Computed values

Calculations on M-type lutetium orthotantalate (C2/c) (under biaxial strain of -1% in the (100) plane) with PET-OMat-S (machine-learned potential) yield an average volume per atom of 12 Å3/atom. Experiment gives unstrained LuTaO4 (P2/c) a volume of 11.92 Å³/atom (diffraction).
Calculations on a 2D sheet of niobium tin selenide NbSnSe<sub>4</sub> with WC yield a computed E<sub>gap</sub> of 0.0 eV.
With r²SCAN+D3(BJ), we obtain for LaClAt<sub>2</sub> (R3m) a formation enthalpy of -2.1 eV per atom.
Calculations on Sc4SiGe3 (Cm) with PBEsol yield a formation enthalpy of -0.9 eV per atom.